Calculated properties

tetragonal Ti2TaMo3 (110) surface (space group P4mm, no. 99), 4.4 Å film / BEEF-vdW (remark: doubtful: it includes the strain energy of another functional's geometry) / surface energy σ: 2.45 J/m2
ZrVMoGe2 (space group Pmc21) / PBEsol / atomic volume: 15.9 Å³ per atom
Sn3Se4, Sn-site Bi (Bi_Sn) (site 1 of 2) in a sheet, 1 in 12 / HSE06 (remark: doubtful: it includes the strain energy of another functional's geometry) / substitution energy E_sub: -0.08 eV
2H-AgAlO2 (10-10) surface, 7.5 Å film / PBEsol / ionization potential: 5.19 eV
trigonal SrBi2O6 (space group P-31m, no. 162), Bi-site Ru (Ru_Bi), 1 in 6 / r²SCAN / substitution energy E_sub: -0.68 eV
Cs2BaCd2Se4 (space group C2/m), Cl substituting for Se (3-fold site), 1 in 12 / HSE06 / calculated widest gap in the density of states around E_F: 1.014 eV / calculated energy of the lowest unoccupied state relative to the highest occupied state: 0.620 eV / cell spin magnetic moment: 1 Bohr magnetons / highest spin magnetic moment among all atomic sites: 0.158 Bohr magnetons
Cu2SnCl6 (space group R3), sheet, 2 layers / HISS / m_e*: 0.66 m_e
tetragonal CaAg2GeSi (space group I4mm, no. 107), neutral Si-on-Ge antisite defect (Si_Ge), 25-atom cell, from the pure elements / PET-OMat-S (machine-learned potential) / formation energy: 0.06 eV
trigonal Zr2SnMo3Se12 (space group P312, no. 149) / r2SCAN+rVV10 / total magnetic moment per atom: 0.33 μ_B/atom
tetragonal Mg2ZrTiO6 (space group P4mm, no. 99), Ti-site In (In_Ti), 1 in 4 / DD-RSH-CAM (remark: doubtful: the run may have ended in a false, metastable or unconverged electronic or spin state) / calculated widest gap in the density of states around E_F: 5.660 eV / calculated energy of the lowest unoccupied state relative to the highest occupied state: 0.000 eV
TiPt8 (space group I4/mmm), Lu substituting for Pt (next to 10 Pt and 2 Ti), 1 in 24 / HISS / DOS near E_F (about ±0.4 eV): 0.535 states/eV per atom
orthorhombic Hg3STe2 (010) surface (space group Imm2, no. 44), 20.1 Å film / r²SCAN / mean NN distance: 2.654 angstrom / vertical distance between the film's topmost and bottommost nuclei: 18.44 angstrom / minimum interatomic distance: 2.507 angstrom
cubic NbCoPb (space group F-43m, no. 216) / r²SCAN / shear modulus (VRH average): 67.67 GPa / Young's modulus E in the Hill approximation: 177.4 GPa / elastic modulus C11: 287.5 GPa / elastic modulus C12: 91.10 GPa / elastic modulus C44: 52.53 GPa / ν_H: 0.311
tetragonal Na2TlPO4 (space group I-42m, no. 121) / PBEsol / E_f: -1.97 eV/atom
ZrIn3, (100) film, about 11 Å thick, with Pb for the outermost In / vdW-DF3-opt1 / E_vac − E_F: 4.03 eV
Rh2ZnSn4 (space group R-3m), Cu substituting for Zn, 1 in 4 / LDA (remark: doubtful: it includes the strain energy of another functional's geometry) / substitution energy E_sub: 0.22 eV
Al7P5As2 (space group R3m), neutral Al vacancy (site 5 of 7), 56-atom cell, from the pure elements / MACE-MPA-0 (machine-learned potential) / formation energy: 3.80 eV
LiHfPtAl (space group F-43m), Zn substituting for Al, 1 in 8 / optB88-vdW (remark: doubtful) / cell spin magnetic moment: 0.272 Bohr magnetons / highest spin magnetic moment among all atomic sites: 0.022 Bohr magnetons
orthorhombic HgZn3STe3 (space group Amm2, no. 38) / PBEsol / shear modulus (VRH average): 21.92 GPa / Young's modulus E in the Hill approximation: 57.69 GPa / ν_H: 0.316 / v_L (polycrystal): 3.623 km s⁻¹ / polycrystalline transverse sound velocity: 1.879 km s⁻¹ / Debye characteristic temperature from elastic data: 208.3 K
rocksalt CrN / OFR2 (remark: not the ground state) / DOS near E_F (about ±0.4 eV): 0.782 states/eV per atom / electron spin polarization in an energy window around E_F: 66.51 % / highest spin magnetic moment among all atomic sites: 2.435 Bohr magnetons; vs experiment: ordered moment = 2.4 μB (for Cr, in the orthorhombic phase below the Néel point, by neutron diffraction)
Nb8Pd, slab cut parallel to the (001) plane, about 14 Å thick ({110} on the underlying cubic axes), with Zr for the outermost Nb / r²SCAN / E_vac − E_F: 4.37 eV
NbNi2Al (space group P63/mmc), Ga substituting for Al, 1 in 8 / r²SCAN / DOS near E_F (about ±0.4 eV): 0.529 states/eV per atom
tetragonal TiRh5Zn2 (100) surface (space group I4/mmm, no. 139), 9.8 Å film / r²SCAN / mean NN distance: 2.577 angstrom / vertical distance between the film's topmost and bottommost nuclei: 8.160 angstrom / minimum interatomic distance: 2.510 angstrom
orthorhombic TaNbCoSi2 (space group Imm2, no. 44) / r²SCAN / atomic volume: 13.9 Å³ per atom